Compound & Space group & System & Theory & Remark & Highest Γ-point phonon frequency [cm-1] & experiment \\
\hline
lithium indium chloride LiInCl$_2$ & #123 & - & PBEsol & without LO-TO splitting & 219 & - \\
As2 Be3 In1 P1 & #187 & - & PET-OMat-S (machine-learned potential) & without LO-TO splitting & 572 & - \\
MnRh$_2$Sn intermetallic & #225 & constrained to the MnRh$_2$Ge lattice & PET-OMat-S (machine-learned potential) & without LO-TO splitting & 249 & - \\
magnesium cadmium zinc sulfide MgCdZn$_2$S$_4$ & #156 & ε = +3% along [0001], all other strain components zero & PBEsol & without LO-TO splitting & 361 & - \\
B1 Ga3 P4 & #160 & - & GFN1-xTB (tight binding) & without LO-TO splitting & 647 & - \\
GaAl2PAs2 & Cm & - & GFN1-xTB (tight binding) & without LO-TO splitting & 394 & - \\
magnesium tantalum niobium oxide MgTaNbO$_6$ & #113 & -0.8% axial strain in the [001] direction & PBEsol & without LO-TO splitting & 868 & - \\
Hf2 P2 S1 & #164 & - & PET-OMat-S+D3(BJ) (machine-learned potential) & without LO-TO splitting & 333 & - \\
hcp Sn & P63/mmc & at 1.5 GPa & BLYP & without LO-TO splitting & 76 & Sn (beta-Sn, body-centred tetragonal, I41/amd) at ambient pressure: highest zone-centre phonon 125.1 cm⁻¹ (300 K, Raman scattering) \\
GaAlAsSb & Pmm2 & on the lattice of GaAlPSb & PBEsol & without LO-TO splitting & 364 & - \\
delafossite ScCuO$_2$ & #166 & - & PBEsol & without LO-TO splitting & 693 & - \\
yttrium aluminum nitride YAlN$_2$ & #166 & - & PET-MAD-S 1.6 (machine-learned potential) & without LO-TO splitting & 690 & - \\
wurtzite aluminium antimonide & #186 & - & vdW-DF-C09 & without LO-TO splitting & 324 & AlSb (F-43m): highest zone-centre phonon 319 cm⁻¹ (infrared reststrahlen reflectivity) \\
magnesium cadmium zinc oxide MgCdZnO$_3$ & #156 & - & PBEsol & without LO-TO splitting & 608 & - \\
I2 Li4 Pb1 Se2 & #123 & +1.2% axial strain in the [100] direction & PBE & without LO-TO splitting & 408 & - \\
As1 Br1 Hg1 Zn1 & #156 & - & SevenNet-l3i5 (machine-learned potential) & without LO-TO splitting & 217 & - \\
gadolinium chromium germanide GdCrGe$_3$ & #194 & - & PET-OMat-S (machine-learned potential) & without LO-TO splitting & 308 & - \\
cubic indium mononitride & - & +2% axial strain in the [111] direction & SCAN & without LO-TO splitting & 471 & InN (F-43m): highest zone-centre phonon 457 cm⁻¹ (film, Raman scattering) \\
Ag1 As1 O3 & #160 & - & SevenNet-l3i5 (machine-learned potential) & without LO-TO splitting & 840 & - \\
alpha-titanium & - & ε = +2.25% along [0001], all other strain components zero & GFN1-xTB (tight binding) & without LO-TO splitting & 292 & - \\
rubidium yttrium tin oxide RbYSn$_2$O$_6$ & #121 & - & MACE-MPA-0 (machine-learned potential) & without LO-TO splitting & 683 & - \\
lanthanum lutetium oxide & #156 & constrained to the YLuO$_3$ lattice & PBEsol & without LO-TO splitting & 568 & - \\
rock salt vanadium(IV) carbide & - & - & PBE & without LO-TO splitting & 541 & - \\
CuAg$_2$Sn intermetallic & #225 & - & PBE & without LO-TO splitting & 134 & - \\
Li2TaNbO6 & R-3 & - & PBE & without LO-TO splitting & 868 & - \\
B2 CoGa & Pm-3m & -2.4% uniaxial strain along [110] & AM05 & without LO-TO splitting & 255 & - \\
As2 Nb3 Sb2 Ta1 & #25 & - & PBEsol & without LO-TO splitting & 257 & - \\
Se1 Te3 W2 & #156 & (0001) biaxial strain, ε$_∥$ = -2.4%, ε$_⊥$ = 0 & PBE+D3(BJ) & without LO-TO splitting & 281 & - \\
Bi2 Se1 Te2 & - & isolated sheet, in-plane strain: +0.8%, biaxial & MACE-MPA-0 (machine-learned potential) & without LO-TO splitting & 185 & - \\
hexagonal diamond Si & P63/mmc & -1% uniaxial strain along [1-100] & PBEsol & without LO-TO splitting & 508 & unstrained Si (4-layer polytype, P63/mmc): highest zone-centre phonon 516 cm⁻¹ (powder, Raman at room temperature) \\
delafossite silver indium oxide & #166 & - & MACE-MPA-0 (machine-learned potential) & without LO-TO splitting & 522 & highest zone-centre phonon 614 cm⁻¹ (3-layer polytype, powder, Raman) \\
rock-salt CsCl & Fm-3m & - & PBEsol+D3 & without LO-TO splitting & 102 & CsCl (Pm-3m): highest zone-centre phonon 101 cm⁻¹ (film, far-infrared transmission) \\